First-principles data

When Pb₂MgSSe₂ (space group No. 44) is calculated with PBEsol, the atomic volume is 24.9 Å³ per atom.
We ran PET-OMAD-S (machine-learned potential) on Ga2B3P5 (space group Imm2) and found that its ΔEf is -0.28 eV atom⁻¹.
When LaFe2Ge (space group R-3m) is calculated with PET-OMat-S (machine-learned potential), the atomic volume is 19.2 Å³ per atom.
We ran WC on Pt2Mo-type VNi₂ and found that its lowest optical phonon frequency at Γ (imaginary shown as negative) is 180.0 cm-1.
We ran HSE06 on ordered Mg₀.₂₅Zn₀.₇₅S (space group No. 12) and found that its calculated minimum direct energy gap is 1.622 eV. As measured, Mg0.25Zn0.75S (alloy, P63mc) has a band gap of 3.95 eV (film, 300 K, optical transmission).
We ran PBEsol on Ga₄In₂PSb₅ (space group No. 156) (biaxially strained by +2.4% in the (11-20) plane) and found that its atomic volume is 30.0 Å³ per atom.
When KTaO3 (space group Pm-3m) (started as P4mm) is calculated with BEEF-vdW (remark: doubtful: the cell's symmetry or starting geometry may have kept it from a lower structure), the atomic volume is 13.2 Å³ per atom. When it is measured, the volume is 12.69 Å³/atom (298 K, diffraction).
We ran SevenNet-l3i5 (machine-learned potential) on BeZn₂S₃ (space group No. 156) and found that its second-order elastic constant C44 is 30.56 GPa, its Poisson's ratio (Hill) is 0.305, its vL (polycrystal) is 5.896 km s⁻¹, its transverse sound velocity vt of the polycrystalline aggregate is 3.123 km s⁻¹ and its Debye temperature ΘD from the average sound velocity is 394.5 K.
When TiRh₅ (space group No. 65) is calculated with HSE06, the atomic volume is 13.7 Å³ per atom.
We ran PBEsol on In₃Ga₃Sb₂P₄ (space group No. 8) (+1.6% biaxial strain in (001), no Poisson relaxation) (remark: without LO-TO splitting) and found that its maximum zone-center phonon frequency (no LO-TO splitting) is 326 cm-1.
We ran B3LYP on SnS (space group No. 156) and found that its calculated band-gap energy is 1.23 eV. Measurements on SnS (orthorhombic, distorted NaCl) find a band gap of 1.09 eV (300 K, direct).
We ran HSE06 on Rb₂PdF₅ (space group No. 123) (P = 7.5 GPa) and found that its calculated band-gap energy is 0.00 eV.
We ran LDA on AgPtPd₂ (space group No. 123) and found that its atomic volume is 14.7 Å³ per atom.
We ran HSE06 on MnCr₂CuN (space group No. 123) and found that its atomic volume is 13.3 Å³ per atom.
We ran r2SCAN on Ca₃SeC₃ (space group No. 187) and found that its me* is 1.20 m_0.
When ordered In₀.₂Al₀.₈N (space group No. 119) is calculated with DD-r2SCANH, the calculated band-gap energy is 4.23 eV. In the lab, In0.2Al0.8N (alloy, P63mc) shows a band gap of 4.24 eV (film, along c, 300 K, spectroscopic ellipsometry).